Computed values

BiAgSeTe [R$\bar{3}$m, rhombohedral] by HSE06 → calculated band gap 0.96 eV
ordered Mg$_{0.25}$Zn$_{0.75}$Se [Cm, monoclinic], ordered Cm structure with 42% unlike-atom pairs by TASK → calculated band gap 3.09 eV
VPtSe2Te2 [Cm], spins parallel by HSE06+D3(BJ) → calculated band gap 0.00 eV
TiTa$_2$Nb$_6$ [P$\bar{3}$1m, trigonal], lattice fixed to that of TiTa$_2$Mo$_6$ by PBEsol → calculated band gap 0.00 eV
Cd$_6$S$_2$SeTe$_3$ [P3m1, trigonal], uniaxial strain ε = +1% along [0001] by HSE06 → calculated band gap 0.91 eV
PbCl$_2$F [I4/mmm, tetragonal] by GLLB-SC → calculated band gap 1.69 eV
WS2, sheet, +1% biaxial strain in its plane by LDA → calculated band gap 1.85 eV
Hf2PtNiGe2 [R3m], on the lattice of Ti2PtNiGe2 by PBEsol → calculated band gap 0.82 eV
Na5BiO5 [C2/m] by HSE06 → calculated band gap 2.43 eV
ZrIrCo [Imma, orthorhombic] by PBEsol+DMFT → calculated band gap 0.00 eV
TlPbIBr$_2$ [Cmc2$_1$, orthorhombic], lattice fixed to that of CsPbIBr$_2$ by HSE06 → calculated band gap 3.42 eV
Al$_5$N$_2$Sb$_3$ [Cm, monoclinic] by optPBE-vdW → calculated band gap 0.00 eV
HfZrSbAs [P3m1, trigonal] by AM05 → calculated band gap 0.00 eV
Sn2MnTe2F2 [P-4m2] by PBEsol+DMFT → calculated band gap 1.08 eV
Cd$_4$SnS$_5$ [R$\bar{3}$m, rhombohedral] by vdW-DF-C09 → calculated band gap 0.00 eV
W$_2$S$_2$SeTe [P3m1, trigonal], -2% biaxial strain parallel to (0001) by rev-vdW-DF2 → calculated band gap 0.76 eV
O [P42/mnm] by SOGGA → calculated band gap 1.22 eV
C$_9$H$_4$ClN$_3$S$_2$ [P2$_1$/c, monoclinic] by r²SCAN+D3(BJ) → calculated band gap 1.51 eV
cadmium metastannate [R32, rhombohedral], lattice fixed to that of ZnSnO$_3$ by r²SCAN → calculated band gap 1.61 eV; vs experiment: unstrained CdSnO3 (Pnma): band gap = 3.0 eV (powder)
C$_6$H$_3$I$_3$ [P2$_1$2$_1$2$_1$, orthorhombic], under 3 GPa pressure by mTASK → calculated band gap 3.77 eV
Cd2Hg2STe3 [P3m1] by TPSSh → calculated band gap 0.22 eV
CTe2 [Pbcn] by DD-r²SCANH+SOC → calculated band gap 1.90 eV
BaSr2AlO4F [I4/mcm] by PBEsol+D3(BJ) → calculated band gap 4.35 eV
Al5N3Sb2 [I4/mmm] by HSE06 → calculated band gap 0.00 eV
ScNb$_3$C$_2$P$_2$ [P3m1, trigonal], uniaxial strain ε = +1% along [1$\bar{1}$00] by HISS → calculated band gap 0.00 eV
C$_{11}$H$_6$ClO$_3$P [P$\bar{1}$, triclinic], under 4.5 GPa pressure by PBE0 → calculated band gap 3.75 eV
C4H12F4O2Se2Sn2 [P-1], at 8 GPa by HSE06+D3(BJ) → calculated band gap 4.42 eV
rhombohedral BaTiO3 [R3m] by HSE06 → calculated band gap 3.96 eV; vs experiment: BaTiO3 (P4mm): band gap = 3.3 eV
Ba$_3$NiN$_2$O [P4/mmm, tetragonal] by PBEsol → calculated band gap 0.00 eV
Na2AuCuSe2 [C2/m] by PBEsol+U → calculated band gap 0.69 eV
C$_8$H$_{20}$AuF$_6$N$_4$P [C2/m, monoclinic], under 3 GPa pressure by TPSSh → calculated band gap 4.34 eV
Cd$_4$SSe$_2$Te [P$\bar{4}$m2, tetragonal], uniaxial strain ε = -1% along [001] by HSE06 → calculated band gap 1.38 eV